Computed values

Crystal, Symmetry, System, Functional, Remark, Result, lab value
copper indium ditelluride, I-42d, "(1 1 0) surface plane, film thickness 8.9 Å", HSE03, -, ionization potential (IP) 5.18 eV, -
β-elemental tin, -, "(1 1 0) surface plane, film thickness 8.2 Å", DFT-PBE, -, DOS within ~0.2 eV of E_F 0.640 states/eV per atom, -
Al6As5P, P31m, -, DFT-HSE06, -, theoretical band gap 2.44 eV, -
HfTiGe2Si2, F222, "neutral C in an interstitial position (C_{i}), 36-site supercell, all Δμ = 0 relative to the elemental phases", DFT-r2SCAN, -, E_f 1.40 eV, -
SnSiO4, Cmmm, "O-site N (N_{O}) (4-fold site), site fraction 1/16", DFT-PBEsol, -, lattice parameter a 6.290 Å; lattice constant b 6.459 Å; cell length c 2.965 Å; mean dopant-site bond length (CN = 4) 2.052 Å; volume change per atom 0.877 %, -
zirconium sulfocarbide MAX phase, -, "neutral H in an interstitial position (H_{i}), 32-site supercell, all Δμ = 0 relative to the elemental phases", PET-OMAD-S (machine-learned potential), -, E_f 0.76 eV, -
2-manganese tetraphosphide, -, "(0 1 0) surface plane, film thickness 5.4 Å", DFT-PBEsol, doubtful, ⟨d_NN⟩ 2.189 Å; film thickness (nucleus to nucleus) 3.586 Å; minimum nearest-neighbour distance 2.171 Å, -
SnSi3, R3m, "(11-20) surface plane, hydrogen-terminated film, 4.0 Å thick", DFT-PBEsol, -, CBM depth below vacuum 3.07 eV, -
CaCrO4, I41/amd, -, DFT-PBE, -, atomic volume 14.2 Å3/atom, volume = 13.89 Å³/atom (diffraction)
TaMoS4, P-6m2, "S-site N (N_{S}) (next to 3 Mo), site fraction 1/16", MACE-MPA-0 (machine-learned potential), doubtful: it includes the strain energy of another functional's geometry, substitutional energy 1.89 eV, -
TaMo3S8, P-6m2, "neutral Ta antisite on the Mo site (Ta_{Mo}) (site 1 of 2), 36-atom host supercell", PBE+D3(BJ), -, DOS within ~0.4 eV of E_F 0.254 states/eV per atom, -
MgCd2O3, P3m1, "(11-20) surface plane, film thickness 8.7 Å", DFT-r2SCAN, -, ionization potential (IP) 5.64 eV, -
Hf2ZrS6, P-3m1, "neutral S antisite on the Zr site (S_{Zr}), 36-site supercell, all Δμ = 0 relative to the elemental phases", PBE+D3(BJ), -, E_f 6.22 eV, -
InGaAlN3, Cm, "(0 1 0) surface plane, film thickness 9.7 Å", DFT-PBE, -, ionization potential (IP) 5.45 eV, -
LiCuHgI4, P222, -, PBE+D3(BJ), doubtful, m_e* 0.20 m_e, -
Ca2Mn3O8, C2/m, -, DFT-PBEsol, -, lattice parameter a 10.96 Å; lattice constant b 5.810 Å; cell length c 4.921 Å, "a = 11.008, b = 5.84, c = 4.937 Å (4 K, neutron powder diffraction, on the paper's own axes)"
Cs2HgGeCl6, Amm2, "neutral Hg interstitial, 30-atom cell", DFT-r2SCAN, -, DOS within ~0.4 eV of E_F 0.047 states/eV per atom, -
Sn2GeSe6, -, two-dimensional (2D) nanosheet, PBE+D3(BJ), -, ionization potential (IP) 5.87 eV, -
InAlN2, Pmc21, "neutral Al-on-In antisite, 32-atom cell", HSE06@PBE, -, theoretical max. energy gap near E_F 2.411 eV; theoretical energy gap between occupied and unoccupied states 2.411 eV, "Al0.5In0.5N (alloy, wurtzite, P63mc): optical gap = 2.56 eV (film, sputtered on sapphire, degenerate n-type 10^20-10^21 cm-3, Burstein-Moss shifted)"
In2Ga3As4Sb, Cm, -, DFT-r2SCAN, -, average nearest-neighbor distance around Ga (CN = 4) 2.518 Å, -
SnPt2Se6, P-3m1, "neutral vacant Se site (Va_{Se}) (site 1 of 3), 36-site supercell, all Δμ = 0 relative to the elemental phases", PET-OMat-S (machine-learned potential), doubtful: it includes the strain energy of another functional's geometry, E_f 1.73 eV, -
W2Mo3S3Se7, Cm, "neutral vacant W site (Va_{W}) (next to 2 S and 4 Se), 30-atom host supercell", r²SCAN+D3(BJ), -, average outward displacement of the defect's nearest neighbors 0.044 Å; maximum host-atom displacement 0.466 Å, -
SbScSeTe2, R3m, -, PBE+D3(BJ), -, ΔH_f -0.77 eV per atom, -
zinc-blende CdS, F-43m, "(110) surface, 8.2 Å film", DFT-r2SCAN, -, specific surface energy 0.45 J/m^2, -